First-principles data

DFT (r2SCAN) gives YPd₂Ge₂ (I4/mmm) a ΔH_f of -0.84 eV per atom.
Our DFT code (PBEsol) gives the defect of charge +2 in silicon comprising 2 added Al, 1 added As and 1 missing Si (geometry 398307) a relative energy (starting structure = 0) of -0.21 eV.
As measured, BiTeI (P3m1) has a formation enthalpy of -82.58 kJ/mol (298 K, EMF data of Aliev and Babanly 2008). rev-vdW-DF2 predicts that BiTeI (bismuth telluride iodide) (P3m1) has a ΔH_f of -0.35 eV per atom.
Our DFT code (r2SCAN) predicts that GeO₂ doped to 10^19.3 cm⁻³ with gallium, grown at 1300 °C in 10^−0.5 bar of hydrogen with the anion chemical potential a fraction 0.9 of the way from the anion-poor to the anion-rich limit, and subsequently annealed at 375 °C (remark: hydrogen from H2 or its compound with the anion, whichever gives it the lower chemical potential) has a Fermi energy ε_F at a temperature of 300 K of 0.0544 eV, an acceptor energy level of 0.112 eV, a decimal logarithm of the compensation charge density in cm⁻³ of 13.59, a log10 of the solid solubility limit in atoms/cm³ of 20.59 and a thermodynamic supersaturation of -0.861 eV.
DFT (PBE) gives CsRuAs (P4/nmm) a mass density of 4.72 g/cm³, an energy relative to competing phases of -36 meV atom⁻¹, a cohesive energy per atom of 3.84 eV per atom and a DOS at E_F of 0.58 per eV per atom.
Our DFT code (LDA) predicts that +1%-strained Ge(111) with a mixed 2:1 Cl/N termination has a reaction energy for surface grafting of 0.772 eV per site, a depth of the valence band maximum below the vacuum level of 5.89 eV and a χ of 5.89 eV.
hybrid DFT (HSE06) predicts that CsCaP (P6₃/mmc) has a theoretical electronic band gap of 1.07 eV.
DFT (r2SCAN) gives In(OH)₃ (indium(III) hydroxide) (Cc) a mean atomic volume of 8.7 Å3/atom.
r2SCAN+rVV10 gives a scheelite-type strontium tungstate(112) slab a γ_surf of 0.79 J/m².
DFT (r2SCAN) gives CdSc₂O₄ (Fd-3m) a ΔH_f of -3.11 eV per atom.
DFT (r2SCAN) gives a BaScCu₈(0001) slab (R-3m) a γ_surf of 0.67 J/m².
G0W0@r2SCAN predicts that AcGaO3 (R-3c) has a minimum direct G0W0 band gap (r2SCAN starting point) of 5.49 eV and an energy difference between the lowest direct and fundamental quasiparticle gaps (G₀W₀, r²SCAN starting point) of 0.16 eV.
r2SCAN+rVV10 predicts that BaZn₂Cl₆ (P-31m) has a magnetic moment per atom of 0.00 μB per atom.
DFT (r2SCAN) predicts that Hf₃Mo₂C₄ (P-3m1) has a mean atomic volume of 12.4 Å3/atom.
r2SCAN+rVV10 gives a LaYNi₄(111) slab (F-43m) (another cut, no spin) a γ_surf of 1.69 J/m².
DFT (r2SCAN) predicts that GdPd (Cmcm) (remark: the magnetic order is undecided) has a magnetic moment per atom of 3.71 μB per atom.
VASP (HSE06 single points, Freysoldt) predicts that polar HfO₂ with an O_3c vacancy next to Ti (Δμ(O) = −4.5 eV) (remark: Fermi level 2 eV below the conduction edge) has a formation energy (E_form) of 1.84 eV.
DFT (r2SCAN) predicts that Lu₂NiIr (Fm-3m) has a magnetic moment per atom of 0.00 μB per atom.
r2SCAN+rVV10 predicts that a half-Heusler LuNiBi(110) slab (F-43m) (no spin) has a γ_surf of 1.48 J/m².
DFT (PBE) gives a LiTiO₂(001) slab (I4₁/amd) a work function of 2.44 eV.
BEEF-vdW gives CsAuSn2 (Cmcm) (compare: mixture) a BEEF-vdW formation energy of -0.314 eV per atom, a σ(ΔE_f) over the BEEF-vdW ensemble of 0.055 eV per atom, an ensemble uncertainty of the reaction energy for formation from the competing phases of 27 meV atom⁻¹ and an ensemble fraction with E < E(competing-phase mixture) of 37 %.
r2SCAN+rVV10 predicts that Ba₆PdPt₂Te (C2/m) has a ΔH_f of -0.83 eV per atom.
vdW-DF3-opt2 gives NaAs₄O₆Cl (P6/mmm) a ΔH_f of -1.37 eV per atom.
DFT (r2SCAN) gives Na₂CaP₄O₁₂ (P4/nbm) a magnetic moment per atom of 0.00 μB per atom.
DFT (r2SCAN) predicts that SrSc₅Ru₄ (P4/nmm) has a magnetic moment per atom of 0.00 μB per atom.
DFT (r2SCAN) predicts that BaSr₃Al₈ (P4mm) has a magnetic moment per atom of 0.00 μB per atom.
r2SCAN+rVV10 gives SrCCl (C2/m) a mass density of 3.21 g/cm³, an energy relative to competing phases of 73 meV atom⁻¹ and a cohesive energy per atom of 5.16 eV per atom.
Our DFT code (r2SCAN) gives 1000 °C-grown CdTe + 50% ZnTe alloy (anion share 0, P dopant at 10^17 atoms/cm³) (remark: in holes, at the solubility limit) a log₁₀(doping limit/cm⁻³) of 20.16.
r2SCAN+rVV10 predicts that BaAg₄S₃ (R-3m) has a ΔH_f of -0.68 eV per atom.
r2SCAN+rVV10 gives Ni₉S₈ (Fm-3m) a theoretical electronic band gap of 0.00 eV.
DFT (PBE) gives Ba₂La₂Rh₇ (P-3m1) a mass density of 8.52 g/cm³, an energy relative to competing phases of 56 meV atom⁻¹, a cohesive energy per atom of 5.12 eV per atom and a DOS at E_F of 0.94 per eV per atom.
DFT (r2SCAN) gives Bi₂O₂S (bismuth oxysulfide) (Pnnm) a mean atomic volume of 18.1 Å3/atom.